First-principles data

Crystal & Symmetry & Method & Remark & Result & measured \\
\hline
trigonal Sn2Au3 & #164 & r2SCAN & - & nearest neighbours (Au–Sn) 2.73 Å; nearest neighbours (Au–Au) 2.97 Å & - \\
monoclinic BiCoLa4 & #15 & r2SCAN & - & states at Fermi level with spin-orbit coupling 0.72 per eV per atom & - \\
orthorhombic In2Ti4Hf2C & #71 & r2SCAN & - & energy of formation -0.39 eV per atom & - \\
cubic BiBaF7 & #205 & r2SCAN & - & energy above hull 0.0 meV/atom; cohesive energy 3.99 eV/atom; density 6.27 g/cm³; formation energy with spin-orbit coupling -2.766 eV/atom & - \\
triclinic C6H18FeHgN4Sb2Se5 & #2 & r²SCAN+rVV10 & - & volume 12.4 Å³ per atom & volume = 12.63 Å³/atom (296 K, diffraction) \\
monoclinic Tb2PrRb3Te6 & #12 & HSE06 & 4f levels left out & theoretical band gap 1.92 eV & - \\
trigonal Fr2SeF6 & #164 & r2SCAN & - & mean Bader charge (Fr) 0.95 e; mean Bader charge (Se) 2.31 e; mean Bader charge (F) -0.70 e & - \\
orthorhombic Ga5PtIrLa & #44 & r2SCAN & - & shear modulus 42.3 GPa; Young's modulus 112 GPa; Poisson ratio 0.32; density 9.79 g/cm³; hydrostatic bulk modulus 103 GPa; universal anisotropy index 0.30 & - \\
La3Zn8 & Immm & r2SCAN & - & theoretical band gap 0.00 eV & - \\
orthorhombic RuMo5Nb6 & #71 & r2SCAN & - & plasma frequency 6.23 eV; rms Fermi velocity 6.66 ×10⁵ m/s; resistivity times mean free path 8.95 ×10⁻¹⁶ Ω m²; lowest plasma frequency 5.81 eV; highest plasma frequency 6.68 eV; resistivity times mean free path along best axis 8.05 ×10⁻¹⁶ Ω m² & - \\
orthorhombic Pa2AgCeO8 & #22 & r2SCAN & - & distance to the next valence band of its spin 0.32 eV & - \\
Ba2VO4 & P21/c & r²SCAN+U & - & hole mass (along b) 12 m_e; hole mass (at 20° from the normal to the bc plane) 22 m_e; hole mass (at 20° from c) 42 m_e & - \\